M11 predicts that rhombohedral AgBiSe2 [R-3m] (at 3 GPa) has a calculated minimum direct band gap of 5.434 eV and a median optical transition energy of 7.064 eV. DFT (LDA) gives Co₇Mn [P6̄m2] (remark: doubtful; without LO-TO splitting) a highest Γ-point phonon frequency of 330 1/cm. DFT-PBEsol gives cubic lead titanate a calculated minimum direct band gap of 1.562 eV. DFT-r2SCAN predicts that B19 PtTi [Pmma] has a unit cell dimension a of 4.607 Å, a b of 2.764 Å, a c-axis length of 4.853 Å, a ρ of 13.05 g/cc, a mean nearest-neighbour distance of 2.742 Å and a minimum nearest-neighbour distance for Pt of 2.742 Å. Experimentally, it has a = 4.55 Å (powder, X-ray diffraction, on the paper's own axes). DFT (LDA) gives Li3NpS4 [Fmmm] a density of states N(E) averaged over approximately E_F ± 0.4 eV of 0.641 states/eV per atom, a spin polarization near the Fermi level of 99.61 % and a max. atomic spin moment m_s of 2.381 Bohr magnetons. DFT-HSE06 gives CoPt₄Mo₃ [Cmm2] a compression modulus of 280 GPa. DFT-PBEsol gives BeIn2SiN4 [I-42m] a θ_D^el of 561.9 K. DD-r2SCANH predicts that rhombohedral AlBiO₃ [R3c] has a calculated minimum direct band gap of 4.837 eV.